Simulation summary

According to HSE06 hybrid DFT, a (10-10) film of Na$_{3}$Bi (about 9 Å thick, with Li for the outermost Na) has a VBM depth below vacuum of 3.62 eV.

At the rVV10 level, a sheet of ordered InSe$_{0.5}$S$_{0.5}$ [R3m] (4 layers) (remark: doubtful) shows a VBM depth below vacuum of 6.03 eV.

According to DFT (PBE), the (110) face of cubic BaCl$_{2}$ [Fm$\bar{3}$m] (15.5 Å film) has a VBM depth below vacuum of 6.17 eV.

According to HSE06@PBE, a (001) film of MgSiO$_{3}$ (about 7 Å thick) has a VBM depth below vacuum of 8.03 eV.

According to HSE06@PBE, the (0001) face of beta-Ge$_{3}$N$_{4}$ [P6$_{3}$/m] (6.2 Å film) has a VBM depth below vacuum of 7.01 eV.

At the RPBE+D3 level, the (11$\bar{2}$0) face of wurtzite CdTe [P6$_{3}$mc] (9.3 Å film) shows a VBM depth below vacuum of 5.37 eV. In the lab, CdTe (phase not stated) shows an ionisation energy of 5.78 eV (photothreshold).

At the DFT (PBE) level, a sheet of BiSbTe3 shows a VBM depth below vacuum of 5.09 eV.

According to DFT (PBE), the (010) face of zuktamrurite (FeP$_{2}$) (16.9 Å film) (remark: doubtful) has a VBM depth below vacuum of 5.25 eV.

According to DFT (PBE), a sheet of ordered Hf$_{0.5}$Zr$_{0.5}$Se$_{0.5}$S$_{1.5}$ has a VBM depth below vacuum of 6.00 eV.

At the r2SCAN+D3(BJ) level, a sheet of SnBeS$_{2}$ [Cm] (2 layers) (remark: doubtful) shows a VBM depth below vacuum of 6.18 eV.

At the rev-vdW-DF2 level, a sheet of WS2 [P63/mmc] (3 layers) shows a VBM depth below vacuum of 5.34 eV. When WS2 (R3m) is measured, the ionisation energy is 5.74 eV (film, 1 layer).

At the WC level, the (010) face of Ge$_{2}$N$_{2}$O [Cmc2$_{1}$] (5.8 Å film) shows a VBM depth below vacuum of 6.34 eV.

At the PBE+D3(BJ) level, a sheet of Y2GeI2 [R-3m] (1 layer) shows a VBM depth below vacuum of 4.50 eV.

According to DFT (PBE), a neutral Mo-site vacancy in a sheet of MoSTe (under +1% of biaxial strain in its plane, 36-atom cell) (remark: doubtful) has a VBM depth below vacuum of 4.43 eV.

According to PBE0@PBE, the (0001) face of rh-In$_{2}$O$_{3}$ (9.8 Å film) has a VBM depth below vacuum of 8.01 eV. As measured, In2O3 (Ia-3) has an ionisation energy of 8.15 eV.

According to DFT (PBEsol), the (11$\bar{2}$0) face of wurtzite AlAs (12.1 Å film) has a VBM depth below vacuum of 5.43 eV. In experiments on AlAs (F-43m), the ionisation energy is 6 eV.